Within rVV10, a neutral Nb-on-Te antisite in Nb2Te (P4/nmm) (24-atom cell, Te-rich) is found to have a formation energy of 2.60 eV.
A neutral Ru vacancy (site 1 of 4) in Ti3Ru8Al5 (I4mm) (32-atom cell) was studied in optPBE-vdW, where its mean density of states in a window of roughly ±0.4 eV centred on E_F equals 0.636 states/eV per atom.
Li on the Cu site (Li(Cu)) (site 1 of 2) in Sr2Cu3O5 (Cmmm) (1 in every 12 substituted) was studied in GAM, where its mean density of states in a window of roughly ±0.4 eV centred on E_F equals 0.262 states/eV per atom.
Within r2SCAN+rVV10, Co5Ni(10-10) (P-62m) (film 3.7 angstroms in thickness) is found to have a magnetization M of 1.78 μB per atom.
Within HSE, a (110) film of CrTi2Te4 (about 7 Å thick (on the ordered crystal's own axes), with Se for the outermost Te) (remark: doubtful) is found to have a largest atomic spin magnetic moment of 3.706 μB.
Ca on the Mg site (Ca(Mg)) in MgRh2Pt (P4/mmm) (1 in every 8 substituted) was studied in GGA-PBEsol, where its substitutional energy equals 0.60 eV.
V3C2(010) (Cmcm) (film 18.6 angstroms in thickness) was studied in r²SCAN, where its theoretical electronic band gap equals 0.00 eV.
Ag8SbAs2 (C2/m) was studied in MVS, where its theoretical electronic band gap equals 0.00 eV.
Within HSE, Zr on the Ta site (Zr(Ta)) (next to 3 Nb and 5 W) in ordered Ta0.75Nb0.25W2 (P3m1) (1 in every 12 substituted) is found to have a mean density of states in a window of roughly ±0.4 eV centred on E_F of 0.444 states/eV per atom.
Within r²SCAN, the (110) surface of Ag7Al3 (Pmm2) (7.1 Å film) (remark: doubtful) is found to have a mean density of states in a window of roughly ±0.2 eV centred on E_F of 0.417 states/eV per atom.
A neutral P vacancy defect (Vac(P)) (next to 2 Nb and 4 Ta) in TaNbMoP3 (Amm2) (30-atom cell, chemical potentials of the pure elements) was studied in PET-OMat-S (machine-learned potential), where its formation energy equals 4.12 eV.
ScAgZrS4 (Imma) was studied in MGGAC, where its m_e* equals 0.48 m_0.
Within DD-r2SCANH, Ni on the Cu site (Ni(Cu)) in Cu2SiS3 (Cmc21) (1 in every 12 substituted) is found to have a theoretical widest gap in the density of states around E_F of 2.189 eV, a theoretical energy gap between occupied and unoccupied states of 2.189 eV, a total spin magnetic moment of the cell of 1 μB and a largest atomic spin magnetic moment of 0.933 μB. In experiments on undoped Cu2SiS3 (Cc), the band gap is 2.56 eV (powder).
Ag substituting for Pt in Pt2B (P63/mmc) (1 in 16) was studied in r²SCAN, where its mean density of states in a window of roughly ±0.4 eV centred on E_F equals 0.427 states/eV per atom.
Within PBEsol+DMFT, CrMoCN(11-20) (P-3m1) (film 4.1 angstroms in thickness) is found to have a maximum PM-phase persistent d-shell moment of 0.637 μB, a highest instantaneous on-site magnetic moment of the d electrons of 2.062 μB and a QP mass enhancement of 1.487.
Within DFT-LDA, a neutral S vacancy defect (Vac(S)) (next to 3 Mo) in NbMo3S3Se5 (Cm) (24-atom cell, chemical potentials of the pure elements) (remark: doubtful: it includes the strain energy of another functional's geometry) is found to have a formation energy of 3.94 eV.